Simulation summary

[PBEsol] MnS [Fm-3m] (remark: not the ground state): magnetization M = 2.08 μ_B/atom
[LDA] MnPS3, nanosheet (remark: not the ground state): magnetization M = 0.91 μ_B/atom
[r²SCAN] nickel aluminum fluoride (NiAlF5) [C2/m, #12], (001) in-plane biaxial strain of +1.6%, no out-of-plane cell relaxation: magnetization M = 0.00 μ_B/atom
[PBE] manganese nickel gold antimonide (Mn2NiAuSb2) [R3m, #160], biaxially strained by +1% in the (0001) plane: magnetization M = 1.50 μ_B/atom
[r²SCAN] Mg2V2CrO8 [Cmce]: magnetization M = 0.31 μ_B/atom
[HSE06] intermetallic LuVHg [Fmm2, #42]: magnetization M = 0.00 μ_B/atom
[r²SCAN] Cu2CrO4 [C2/c]: magnetization M = 0.29 μ_B/atom
[rev-vdW-DF2] molybdenum rhenium selenide (MoReSe4) [P-6m2, #187]: magnetization M = 0.08 μ_B/atom
[r²SCAN] manganese antimonide (Mn2Sb) [P4/nmm, #129], collinear AFM, moments changing sign from one (100) plane to the next: magnetization M = 0.00 μ_B/atom; vs expt.: Mn2Sb (P4/nmm): saturation moment per atom = 0.627 μB (0 K, absolute saturation)
[PBE] intermetallic MnAl4 [Im-3m, #229]: magnetization M = 0.00 μ_B/atom
[PBE+U] sodium iron oxide (NaFeO2) [P4_12_12, #92]: magnetization M = 0.00 μ_B/atom; vs expt.: NaFeO2 (R-3m): saturation moment per atom = 1.25 μB (in a saturating field, pulsed-field magnetization to 25 T)
[r²SCAN] intermetallic Eu2CdZn [P4/mmm, #123], at 2 gigapascals: magnetization M = 3.52 μ_B/atom
[PBEsol] intermetallic CoNi2Al [R-3m, #166], constrained to the CoCu2Al lattice: magnetization M = 0.58 μ_B/atom
[PBE] MnCoGa2 [Fm-3m]: magnetization M = 0.92 μ_B/atom; vs expt.: saturation moment per atom = 0.335 μB (5 K, magnetometry)
[r²SCAN] Ni [Fm-3m]: magnetization M = 0.77 μ_B/atom; vs expt.: saturation moment per atom = 0.6 μB (fcc)
[WC] Co7GeSi [P3m1, #156]: magnetization M = 0.97 μ_B/atom